As measured, SnS2 (P-3m1) has a smallest direct gap of 2.88 eV (optical measurement). At the LDA (VWN) level, SnS2 in I-42d shows a calculated lowest direct band-gap energy E$_{dir}$ of 1.393 eV.
At the DFT (PBEsol) level, Sc$_2$LaN$_3$ in P$\bar{3}$m1, no. 164 shows a crystal density of 5.675 g cm⁻³, a mean distance to the closest neighbouring atom of 2.330 angstrom, a unit-cell parameter a of 3.321 angstrom, a c lattice constant of 8.299 angstrom and a ⟨d$_{NN}$⟩ (La site, 6-fold coordination) of 2.521 angstrom.
At the rev-vdW-DF2 level, Co$_6$TiGe$_6$ in P6/mmm, no. 191 (remark: doubtful: it includes the strain energy of another functional's geometry) shows an E$_f$ of -0.31 eV atom⁻¹.
According to HSE06@PBE, ordered K$_{0.5}$Na$_{0.5}$Ta$_{0.5}$Nb$_{0.5}$O$_3$ in Pmmm, no. 47 has a calculated lowest direct band-gap energy E$_{dir}$ of 3.755 eV.
At the DFT (PBE) level, Si$_2$CGe in R3m, no. 160 shows a unit-cell parameter a of 3.433 angstrom, a c lattice constant of 17.99 angstrom, a crystal density of 3.822 g cm⁻³ and a mean distance to the closest neighbouring atom of 2.043 angstrom.
According to GFN1-xTB (tight binding), Mo$_2$WTaSe$_8$ in Pmm2, no. 25 ((010)-plane biaxial strain: +2.4%) has a volume per atom of 19.9 Å³ per atom.
At the DFT (r2SCAN) level, CoMoSi in P$\bar{6}$2m, no. 189 shows a N(E) within ~0.2 eV of E$_F$ of 0.940 states/eV per atom.
At the PBE+D3(BJ) level, ordered AlP$_{0.25}$As$_{0.75}$ in Pmm2, no. 25 (remark: doubtful: it includes the strain energy of another functional's geometry) shows an E$_f$ of -0.46 eV atom⁻¹.
According to DFT (PBEsol), luzonite-type Ga3InP4 in P-43m has a crystal density of 4.354 g cm⁻³, a mean distance to the closest neighbouring atom of 2.388 angstrom, a unit-cell parameter a of 5.548 angstrom and a ⟨d$_{NN}$⟩ (P site, 4-fold coordination) of 2.404 angstrom.
According to DFT (PBEsol), wurtzite MgSe in P63mc has a directional harmonic mean hole mass ⟨1/m$_h$*⟩⁻¹ of 0.523 m₀.
According to DFT (PBEsol), Al$_2$YLaO$_6$ in P4/mmm, no. 123 has a directional harmonic mean hole mass ⟨1/m$_h$*⟩⁻¹ of 0.803 m₀.
At the hybrid DFT (HSE06) level, MgS in F-43m shows a calculated band gap of 4.51 eV.
In experiments on unstrained MnS2 (pyrite, Pa-3), the ordered moment is 5 μB (for Mn). According to RPBE, MnS$_2$ in Pnnm, no. 58 (+4.5% biaxial strain parallel to (001), zero out-of-plane strain) has a largest local spin magnetic moment μ$_{spin}$ of 1.726 μ_B.
At the DFT (PBE) level, ordered CuAlSe$_{1.5}$Te$_{0.5}$ in C2, no. 5 (under uniaxial strain of +1.6% in the [100] direction) shows a volume per atom of 23.8 Å³ per atom.
According to SevenNet-0+D3(BJ) (machine-learned potential), ordered HgSe$_{0.25}$Te$_{0.75}$ in P$\bar{4}$3m, no. 215 (under uniaxial strain of -3.6% in the [111] direction) has a strain energy of -5.276 meV/atom and a uniaxial stress (tension positive) of -0.627 GPa.
At the MACE-MPA-0 (machine-learned potential) level, Ni$_3$Ti$_3$GeSi$_2$ in P$\bar{6}$2m, no. 189 shows a volume per atom of 13.5 Å³ per atom.
Measurements on unstrained SnO (P4/nmm) find a volume of 17.46 Å³/atom (diffraction). According to PBE+D3(BJ), α-SnO in P4/nmm, no. 129 ((001)-plane biaxial strain: +1%) has a volume per atom of 17.7 Å³ per atom.
At the PET-OMAD-S (machine-learned potential) level, GaInS$_3$ in R3c, no. 161 ((0001)-plane biaxial strain: -0.8%) shows a strain energy of 1.368 meV/atom and an average in-plane normal stress (+ tensile, − compressive) of -1.395 GPa.
At the DFT (PBE) level, V$_6$ZrGe$_4$Si$_2$ in P6/mmm, no. 191 shows a unit-cell parameter a of 5.170 angstrom and a c lattice constant of 8.348 angstrom.
At the DFT (LDA) level, a 2D form of ordered In$_{0.75}$Ga$_{0.25}$Se$_{0.75}$S$_{0.25}$ (remark: doubtful) shows a smallest first-neighbour distance of sulfur of 2.322 angstrom.
According to WC, RhZn in Pm$\bar{3}$m, no. 221 has a calculated band gap of 0.00 eV.
Experiment gives AlN (P63mc) a longitudinal speed of sound of 11.27 km/s, a transverse speed of sound of 6.4 km/s (from the single-crystal elastic constants) and a Debye temperature of 950 K. According to DFT (PBEsol), wurtzite AlN in P6$_3$mc, no. 186 has a longitudinal acoustic velocity (polycrystalline average) of 10.54 km s⁻¹, an aggregate shear-wave velocity V$_S$ of 6.059 km s⁻¹ and a Debye temperature derived from elastic moduli of 915.6 K.
According to AM05, InZnLa$_6$C$_2$ in P4/mmm, no. 123 has an E$_f$ of -0.15 eV atom⁻¹.
At the PET-OMat-S (machine-learned potential) level, NbHf$_2$VO$_8$ in I$\bar{4}$, no. 82 shows a volume per atom of 11.0 Å³ per atom.